orthorhombic In2NbZr3 (space group #65) by r2SCAN => mean atomic volume 21.5 A^3/atom
Ag2CuAsS4 (space group I-4) by r2SCAN => non-SOC r2SCAN band gap 0.60 eV
cubic copper selenophosphate (Cu3PSe4) (space group #215) by HSE06 => computed E_g 0.00 eV; vs measured: Cu3PSe4 (Pmn21): band gap = 1.35 eV (optical band gap)
Rb2Ti(PO4)2 (space group P-3) by r2SCAN => principal EFG component V_zz at the Rb site -1.49 ×10²¹ V/m², EFG asymmetry parameter η at the Rb site 0.00, unsigned quadrupole coupling constant (QCC) of Rb 4.79 MHz, frequency of the uppermost Rb NQR line 2.40 MHz, principal EFG component V_zz at the Ti site 1.07 ×10²¹ V/m², EFG asymmetry parameter η at the Ti site 0.00
triclinic Au2CsORb6 (space group #1) by r2SCAN => 5d-projected local density of states at the Fermi level per eV per gold atom 0.005, 2p-projected local density of states at the Fermi level per eV per oxygen atom 0.10
rhombohedral Ge2RhY (space group #166) by r2SCAN => Bader volume averaged over Y sites 15.6 Å³, Bader volume averaged over Rh sites 19.9 Å³, Bader volume averaged over Ge sites 19.4 Å³
monoclinic C10H8Cl2HgN2S2 (space group #15) by r2SCAN+rVV10 => bulk modulus 12 GPa
monoclinic C12H17NO4 (space group #15) by r2SCAN+rVV10 => effective mass of electrons 9.30 m_e